{"formula": "InGaS2", "sg": "#187", "case": "+4.5% biaxial strain in the (0001) plane", "xc": "PBE0@PBE", "calculated VBM–CBM gap [eV]": 1.6}
{"formula": "Zr3WGe3Si5", "sg": "P2", "xc": "DFT-PBEsol", "calculated VBM–CBM gap [eV]": 0.0}
{"formula": "WMoS4", "sg": "Pm", "case": "+1% biaxial strain in the (001) plane", "xc": "HSE06@PBE", "calculated VBM–CBM gap [eV]": 1.3, "measured": "unstrained WMoS4 (alloy, P63/mmc): band gap 1.4 eV (photoluminescence at ambient conditions)"}
{"formula": "Si3GeSn2", "sg": "#44", "xc": "hybrid DFT (HSE06)", "remark": "doubtful: the step to a band edge, which was taken from another method's bands, may not hold here", "calculated VBM–CBM gap [eV]": 0.8}
{"formula": "KCdI3", "sg": "#221", "case": "at 2 GPa", "xc": "r2SCAN+rVV10", "calculated VBM–CBM gap [eV]": 0.2}
{"formula": "zinc(II) selenide (ZnSe)", "xc": "r2SCAN+D3(BJ)", "calculated VBM–CBM gap [eV]": 2.0, "measured": "band gap 2.67 eV (zincblende)"}
{"formula": "AsTaF8", "sg": "Cmmm", "xc": "DFT (LDA)", "calculated VBM–CBM gap [eV]": 2.7}
{"formula": "MgZnSe2", "sg": "#227", "xc": "DFT (LDA)", "remark": "doubtful: the gap is so narrow that the bands may be crossed or inverted", "calculated VBM–CBM gap [eV]": 0.1}
{"formula": "CdBeSeTe", "sg": "#156", "xc": "HSE06@PBE", "calculated VBM–CBM gap [eV]": 1.0}
{"formula": "In3Ga2P3As2", "sg": "#44", "xc": "hybrid DFT (HSE06)", "calculated VBM–CBM gap [eV]": 1.4}
{"formula": "vacancy-ordered double perovskite Cs2PtCl6", "sg": "Fm-3m", "xc": "SCAN", "calculated VBM–CBM gap [eV]": 2.4, "measured": "optical gap 2.16 eV (powder)"}
{"formula": "RuCoAl2", "sg": "#123", "case": "at 9 GPa", "xc": "PW91", "calculated VBM–CBM gap [eV]": 0.0}
{"formula": "HfZr3Nb2N6", "sg": "#156", "case": "+0.5% biaxial strain in the (0001) plane", "xc": "DFT-PBEsol", "calculated VBM–CBM gap [eV]": 0.0}
{"formula": "WMo3S8", "sg": "#187", "xc": "PBE0@PBE", "calculated VBM–CBM gap [eV]": 2.0}
{"formula": "Ag2CuSn", "sg": "#156", "case": "at 6 GPa", "xc": "DFT (r2SCAN)", "calculated VBM–CBM gap [eV]": 0.0}
{"formula": "zinc dichloride (ZnCl2)", "sg": "#33", "xc": "HSE06@PBE", "calculated VBM–CBM gap [eV]": 5.4}
{"formula": "CdZn3Se2Te2", "sg": "#6", "case": "+1.2% biaxial strain in the (001) plane", "xc": "HSE06@PBE", "calculated VBM–CBM gap [eV]": 1.4}
{"formula": "hafnium titanate (HfTiO4)", "sg": "#47", "xc": "LAK", "calculated VBM–CBM gap [eV]": 2.4, "measured": "HfTiO4 (orthorhombic, Pbcn): optical gap 3.42 eV (film, as deposited, indirect allowed transition, XPS Hf:Ti 0.48:0.52, optical absorption)"}
{"formula": "Ge3Si3N8", "sg": "#146", "case": "-1.5% biaxial strain in the (0001) plane", "xc": "GLLB-SC", "calculated VBM–CBM gap [eV]": 5.0}
{"formula": "W2Sn2S5Te3", "sg": "#156", "xc": "r2SCAN+D3(BJ)", "calculated VBM–CBM gap [eV]": 0.0}
{"formula": "Ta2NbN3", "sg": "#8", "case": "-2% biaxial strain in the (001) plane", "xc": "DFT-PBE", "calculated VBM–CBM gap [eV]": 0.0}
{"formula": "h-BN", "sg": "P63/mmc", "case": "+1% biaxial strain in the (0001) plane", "xc": "GW (G0W0 from PBE)", "calculated VBM–CBM gap [eV]": 4.8, "measured": "unstrained BN (hexagonal, P63/mmc): band gap 5.95 eV (single crystal, direct, estimated from experiment)"}
{"formula": "AgNbS3", "sg": "R3c", "case": "+2.4% uniaxial strain along [1-100]", "xc": "HSE06@PBE", "calculated VBM–CBM gap [eV]": 0.9}
{"formula": "CaZrSb2Si2", "sg": "#44", "xc": "DFT-PBE", "calculated VBM–CBM gap [eV]": 0.0}
{"formula": "hafnium orthosilicate (HfSiO4)", "sg": "#216", "case": "-0.8% biaxial strain in the (001) plane", "xc": "DFT-PBE", "calculated VBM–CBM gap [eV]": 4.8, "measured": "unstrained HfSiO4 (amorphous): band gap 6.0 eV"}
{"formula": "Zn4SeO7", "sg": "F-43m", "xc": "r2SCAN+rVV10", "calculated VBM–CBM gap [eV]": 0.0}
{"formula": "Sr2RuSnO6", "sg": "#87", "case": "+4.5% uniaxial strain along [110], other dimensions held", "xc": "DFT-PBEsol", "calculated VBM–CBM gap [eV]": 0.0}
{"formula": "In2GaAlO6", "sg": "P-6m2", "case": "+1% biaxial strain in the (0001) plane", "xc": "LAK", "calculated VBM–CBM gap [eV]": 2.7}
{"formula": "ZnPbSSe", "sg": "#156", "case": "at 1.5 GPa", "xc": "DFT-PBE", "calculated VBM–CBM gap [eV]": 0.8}
{"formula": "tantalum(V) oxide (Ta2O5)", "sg": "#25", "case": "-3.6% uniaxial strain along [010]", "xc": "HSEsol", "calculated VBM–CBM gap [eV]": 3.6, "measured": "unstrained Ta2O5 (phase not stated): band gap 3.9 eV"}
{"formula": "Hf2Ti3N5", "sg": "#12", "xc": "SCAN", "calculated VBM–CBM gap [eV]": 0.0}
{"formula": "Pt3Ag", "sg": "Pm-3m", "case": "on the lattice of Pt3Zn", "xc": "PBE+rVV10L", "calculated VBM–CBM gap [eV]": 0.0}